Calculated properties

According to rVV10, I8BrCl3 (P1) has a formation energy per atom of -0.52 eV atom⁻¹.
At the hybrid DFT (HSE06) level, YbNi4Zn (F-43m) (remark: doubtful) shows a net magnetic moment μ of 0.24 μB per atom.
According to WC, Na3AuO (Pm-3m) (+3% biaxial strain in the (001) plane) has a V/N of 19.6 Å^3/atom.
According to rev-vdW-DF2, Sn2PtCdO6 (Cmmm) (at 6 GPa) has an electronic DOS in a window of about ±0.2 eV centered on the Fermi energy of 0.074 states/eV per atom.
At the r²SCAN+rVV10 level, TaTe2 (P63/mmc) (keeping the VTe2 lattice) shows an average nearest-neighbor distance ⟨dNN⟩ of 2.779 Å and a mean Ta-site bond distance (CN = 6) of 2.779 Å.
According to RPA@r²SCAN, SnCdSeO6 (P312) has a formation energy per atom of -1.21 eV atom⁻¹.
According to DFT-PBEsol, TaAg3Se4 (P-43m) has a formation energy per atom of -0.38 eV atom⁻¹.
At the DFT (r2SCAN) level, ordered In0.6Al0.4As (I-4m2) shows a V/N of 26.1 Å^3/atom.
According to AM05, Sr2ZrTiO6 (Pm) (remark: doubtful: it includes the strain energy of another functional's geometry) has a SrTiO3–SrZrO3 mixing energy (P21/m endmembers as reference) of 7.178 meV/atom.
According to DFT (r2SCAN), ordered In0.25Ga0.25Al0.5Sb0.25As0.75 (Cm) has a formation energy per atom of -0.43 eV atom⁻¹.
According to TPSS, AlAgMg2Se4 (I-42m) has an electron band mass of 0.18 m_e.
According to BEEF-vdW, TaV3C4 (Pm-3m) has a computed energy gap of 0.00 eV.
In the lab, MoSe2 (2H, P63/mmc) shows a highest zone-centre phonon of 353 cm⁻¹ (few layers, film, 2 layers, 300 K, confocal Raman). At the r²SCAN+D3(BJ) level, 3R-MoSe2 (R3m) (remark: without LO-TO splitting) shows an ω_max(Γ) of 354 cm-1.
At the BEEF-vdW level, PtNiCr2N (P4/mmm) (remark: doubtful) shows a V/N of 11.7 Å^3/atom.
At the DFT-PBEsol level, Pb2SnSSeTe (Amm2) shows a computed energy gap of 0.00 eV.
According to rVV10, CrSnInF6 (P3) has an a-axis lattice constant of 5.803 Å, a volumetric mass density of 4.597 g/cc and an average nearest-neighbor distance ⟨dNN⟩ of 2.047 Å.